DFT results

We ran PBE on GeTaCSn (P3m1) and found that its cell volume per atom is 18.7 Å3/atom.

We ran PW91 on HgCd2S2Se (Imm2) and found that its cell volume per atom is 27.9 Å3/atom.

When Tb4V2C (Fd-3m) is calculated with PBE, the cell volume per atom is 22.7 Å3/atom.

When MgPbZn2Te4 (P-4m2) is calculated with MACE-MPA-0 (machine-learned potential), the cell volume per atom is 35.3 Å3/atom.

We ran Stillinger-Weber (force field) on Zn5S4Se (R3m) (at 6 GPa) and found that its cell volume per atom is 19.3 Å3/atom.

We ran PET-OMat-S (machine-learned potential) on 15R-SiC (-0.5% biaxial strain in the (0001) plane) and found that its cell volume per atom is 10.4 Å3/atom. In the lab, unstrained SiC (P3m1) shows a volume of 10.35 Å³/atom (diffraction).

We ran rev-vdW-DF2 on Sb2Se2Te (R3m) and found that its cell volume per atom is 28.9 Å3/atom. Experimentally, it has a volume of 28.79 Å³/atom (diffraction).

When Be5Pt (F-43m) is calculated with PBEsol, the cell volume per atom is 8.7 Å3/atom.

We ran PBE on PbSi (I-4m2) and found that its cell volume per atom is 24.5 Å3/atom.

We ran r²SCAN on SnGeSe2 (R-3m) (+3.6% uniaxial strain along [11-20]) and found that its cell volume per atom is 25.1 Å3/atom.

When SiSe2 (P63/mmc) is calculated with PET-MAD-S 1.6 (machine-learned potential), the cell volume per atom is 48.2 Å3/atom. In experiments on SiSe2 (Ibam), the volume is 28.25 Å³/atom (diffraction).

When PdAgCu2 (P4/mmm) (-1.5% biaxial strain in the (001) plane) is calculated with EAM (force field), the cell volume per atom is 14.1 Å3/atom.

When Cr3GaO (Pm-3m) (at 15 GPa) is calculated with PBEsol, the cell volume per atom is 10.3 Å3/atom.

When TiNbSi4 (F222) (-2.4% biaxial strain in the (010) plane) is calculated with PBE, the cell volume per atom is 13.9 Å3/atom.

When V2SbO5 (I41/amd) is calculated with PBE+U, the cell volume per atom is 14.3 Å3/atom.

When AlBP2 (P-6m2) is calculated with PBE+D3, the cell volume per atom is 21.2 Å3/atom.

We ran PBE on Zr3TiN4 (Pmmm) (-0.8% biaxial strain in the (010) plane) and found that its cell volume per atom is 11.4 Å3/atom.

When cubic perovskite CaSnO3 (at 4 GPa) is calculated with PBEsol, the cell volume per atom is 12.8 Å3/atom. In the lab, CaSnO3 (Pm-3m) at ambient pressure shows a volume of 10.97 Å³/atom (diffraction).

When hcp Mg (P63/mmc) (at 1.5 GPa) is calculated with MEAM (force field), the cell volume per atom is 22.3 Å3/atom. Measurements on Mg (P63/mmc) at ambient pressure find a volume of 23.79 Å³/atom (diffraction).

When ZrVC2 (C2/m) (-0.8% uniaxial strain along [100]) is calculated with PBE, the cell volume per atom is 11.0 Å3/atom.

We ran PET-MAD-S 1.6 (machine-learned potential) on MgZnF4 (Cmmm) and found that its cell volume per atom is 11.2 Å3/atom.

We ran PET-MAD-S 1.6 (machine-learned potential) on Ga2BP3 (Imm2) (at 10 GPa) and found that its cell volume per atom is 15.6 Å3/atom.

When Y2AlGaO6 (R3) is calculated with r²SCAN, the cell volume per atom is 11.7 Å3/atom.

We ran PET-OMAD-S (machine-learned potential) on Ag5AsBr2 (R-3m) (at 1.5 GPa) and found that its cell volume per atom is 21.4 Å3/atom.